Ta2WMoS8 (Cm, No. 8) (+0.8% biaxial strain in the (001) plane) was studied in r2SCAN+D3(BJ), where its a equals 25.25 Å, its cell length b equals 3.278 Å, its unit cell dimension c equals 5.632 Å, its density equals 6.574 g/cc, its average nearest-neighbor distance ⟨dNN⟩ equals 2.422 Å and its min. W–1NN distance equals 2.410 Å.

cubic ScB12 (-0.75% biaxial strain in the (110) plane) was studied in LDA (remark: doubtful), where its density of states N(E) averaged over approximately EF ± 0.4 eV equals 0.079 states/eV per atom.

Within rev-vdW-DF2, a two-dimensional structure of SnGeSb4Te8 (-1% uniaxial strain along a shortest lattice vector) is found to have an electron affinity χ of 4.2 eV.

SnSi2Ge3 (Cm, No. 8) (Cm order) was studied in PET-OMAD-S (machine-learned potential), where its volume per atom equals 23 A^3/atom.

TaNbO4 (Cmmm, No. 65) was studied in PBE (remark: doubtful: it includes the strain energy of another functional's geometry), where its formation enthalpy equals -2.6 eV/atom.

Pb2SSe (R-3m, No. 166) was studied in PBE, where its formation enthalpy equals -0.6 eV/atom.

In the lab, BaSrTi2O6 (alloy, Pm-3m) shows a smallest direct gap of 3.96 eV (film, optical transmittance). Within PBE, BaSrTi2O6 (Fm-3m, No. 225) (-1.5% uniaxial strain along [111]) is found to have a calculated Eg (direct) of 1.764 eV.

Within PBE, Pr2CoGa8 (P4/mmm, No. 123) is found to have a formation enthalpy of -0.5 eV/atom.

HfZrSe4 (I-4m2, No. 119) was studied in PBE, where its volume per atom equals 27 A^3/atom.

Within WC, MgCu2TiO4 (P-6m2) (remark: doubtful) is found to have a density of states N(E) averaged over approximately EF ± 0.2 eV of 0.497 states/eV per atom and a largest on-site spin moment of 0.006 μB.

YCd (Pm-3m, No. 221) (on the lattice of YZn) was studied in PBEsol, where its average Fermi velocity equals 2.550 10⁵ m/s.

Li2Ga (Cmcm, No. 63) (+1.5% biaxial strain in the (010) plane) was studied in SCAN, where its density of states N(E) averaged over approximately EF ± 0.2 eV equals 0.229 states/eV per atom.

SrSnO2 (P4mm, No. 99) was studied in PBEsol, where its electron effective mass equals 0.38 m_0.

Os2MgZn4Ga (R-3m) was studied in PET-OMAD-S (machine-learned potential), where its lowest Γ-point phonon frequency excluding acoustic modes (imaginary reported as negative) equals 46.27 cm-1.

Within rSCAN, Pd2Se3S (P21, No. 4) (+1% uniaxial strain along [010]) (remark: doubtful) is found to have a density of states N(E) averaged over approximately EF ± 0.4 eV of 0.216 states/eV per atom.

As measured, YCu (Pm-3m) has a = 3.476 Å (CsCl type, 298 K). YCu (Pm-3m) was studied in PBE, where its a equals 3.474 Å, its density equals 6.039 g/cc and its average nearest-neighbor distance ⟨dNN⟩ equals 3.008 Å.